Calculated properties

Q: What does GGA-PBEsol give for RbKLu<sub>2</sub>P<sub>2</sub>O in No. 107?
A: The atomic volume is 24.1 Å3/atom.

Q: What does PET-OMat-S (machine-learned potential) give for TaFeGa<sub>5</sub> in No. 123 ((001)-plane biaxial strain: -1.5%)?
A: The E<sub>strained</sub> − E<sub>unstrained</sub> is 4.203 meV per atom and the average of the two in-plane principal stresses (tension taken as positive) is -2.906 GPa.

Q: What does MACE-MPA-0 (machine-learned potential) give for Ta<sub>2</sub>Co<sub>7</sub> in No. 12?
A: The lowest q = 0 optical phonon frequency ν<sub>opt</sub> (minus sign if imaginary) is 76.55 cm-1.

Task: estimate the MVS result for Pd<sub>3</sub>Co<sub>2</sub>In<sub>2</sub> in No. 12 (+3% biaxial strain parallel to (100), zero out-of-plane strain) (remark: doubtful: the average over energy may be far from the value at the Fermi level itself, and can even change the other way).
Answer: DOS within ~0.2 eV of E<sub>F</sub> 0.781 states/eV per atom

Task: estimate the GGA-PBEsol result for LaScO<sub>3</sub> in No. 13 (lattice parameters set to LaLuO<sub>3</sub> values).
Answer: m<sub>e</sub>* 1.54 m_0

Q: What does r²SCAN+D4+SOC give for Fr<sub>2</sub>ZnCdAs<sub>2</sub> in No. 187?
A: The atomic volume is 33.7 Å3/atom.

Task: estimate the GGA-PBEsol result for W<sub>2</sub>Ru<sub>5</sub>Ni in No. 38 (+2% biaxial strain parallel to (001), zero out-of-plane strain).
Answer: E<sub>strained</sub> − E<sub>unstrained</sub> 25.07 meV per atom and average of the two in-plane principal stresses (tension taken as positive) 14.05 GPa

Q: What does HSE give for Sc<sub>5</sub>Ge<sub>3</sub> in No. 193 ((0001)-plane biaxial strain: +3%)?
A: The E<sub>strained</sub> − E<sub>unstrained</sub> is 26.55 meV per atom and the average of the two in-plane principal stresses (tension taken as positive) is 6.680 GPa.

Task: estimate the r²SCAN+D3(BJ) result for SnP<sub>2</sub>O<sub>6</sub>F<sub>2</sub> in No. 147.
Answer: cell length a 5.028 Å, cell parameter along the c axis 6.604 Å, ρ<sub>calc</sub> 3.613 g/cm3 and average nearest-neighbor distance 1.563 Å

Q: What does GGA-PBEsol give for Mg<sub>2</sub>AgAlS<sub>4</sub> in No. 40?
A: The hole conductivity effective mass (directional harmonic mean) is 0.660 m_0 and the ΔE relative to the I-42m configuration is 29.79 meV per atom.

Q: What does r²SCAN+D3(BJ) give for C<sub>6</sub>H<sub>10</sub>N<sub>4</sub>O in No. 2 (P = 0.5 GPa) (remark: doubtful)?
A: The m<sub>e</sub>* is 3.20 m_0.

Task: estimate the HSE result for ZnGeO3 in R32.
Answer: theoretical band gap 3.69 eV

Q: What does HSE06+D3(BJ) give for C<sub>4</sub>H<sub>8</sub>N<sub>10</sub>O<sub>8</sub> in No. 2 (+3% biaxial strain parallel to (001), zero out-of-plane strain)?
A: The theoretical lowest direct band-gap energy E<sub>dir</sub> is 3.842 eV.

Q: What does WC give for Ga<sub>5</sub>N<sub>2</sub>P<sub>2</sub>As in No. 44?
A: The theoretical band gap is 0.50 eV.

Q: What does HSE06+D3 give for WSe<sub>2</sub> in No. 187 (remark: doubtful)?
A: The hole conductivity effective mass (directional harmonic mean) is 0.555 m_0.
As measured, WSe2 (1H monolayer, P63/mmc) has a hole mass of 0.4 m_e (monolayer, doped, scanning SET compressibility).

Task: estimate the HISS result for Hf<sub>2</sub>Al<sub>2</sub>NbN<sub>5</sub> in No. 166.
Answer: atomic volume 10.1 Å3/atom